Computed values

Task: estimate the MACE-MPA-0 (machine-learned potential) result for Sr4MgO5 (I4/mmm, tetragonal).
Answer: modulus of rigidity (Hill average) 59.19 GPa, E_Hill 144.0 GPa, single-crystal elastic constant C11 161.7 GPa, single-crystal elastic constant C12 50.46 GPa, single-crystal elastic constant C13 45.08 GPa and single-crystal elastic constant C33 158.5 GPa

Task: estimate the AM05 result for Cd8S7Se (P3m1).
Answer: calculated electronic band gap 0.90 eV

Task: estimate the rVV10 result for zirconium tungstate (P-3m1, trigonal) (remark: doubtful: it relaxed to a cell whose proportions differ from the given one's by over 8%).
Answer: hole effective mass m_h* harmonically averaged over directions 2.916 m₀, single-crystal elastic constant C11 85.78 GPa, single-crystal elastic constant C12 105.4 GPa, single-crystal elastic constant C13 25.90 GPa and single-crystal elastic constant C33 12.17 GPa

Q: What does GGA-PBEsol give for Mg4Cu3AgAl4 (P2/m, monoclinic)?
A: The calculated electronic band gap is 0.00 eV.

Task: estimate the r²SCAN result for indium metal (I4/mmm, tetragonal) (biaxial ε_∥ = +1.5%, (100) plane).
Answer: mean atomic volume 26.8 Å³ per atom
In the lab, unstrained In (I4/mmm) shows a volume of 26.14 Å³/atom (diffraction).

Q: What does GGA-PBEsol give for HfNiSi4 (R-3m, rhombohedral) (remark: doubtful: the average over energy may be far from the value at the Fermi level itself, and can even change the other way)?
A: The average DOS within approximately ±0.2 eV of the Fermi level is 0.338 states/eV per atom.

Q: What does r2SCAN+rVV10 give for Mo2SSe3 (P-3m1)?
A: The ρ_calc is 6.385 g/cm³, the mean nearest-neighbour distance is 2.493 angstrom, the lattice constant a is 6.533 angstrom, the c-axis lattice parameter is 6.486 angstrom and the average of the 6 shortest interatomic distances from the Mo site is 2.514 angstrom.

Task: estimate the r²SCAN result for K2AgCuTe2 (P-6m2).
Answer: hole effective mass m_h* harmonically averaged over directions 0.192 m₀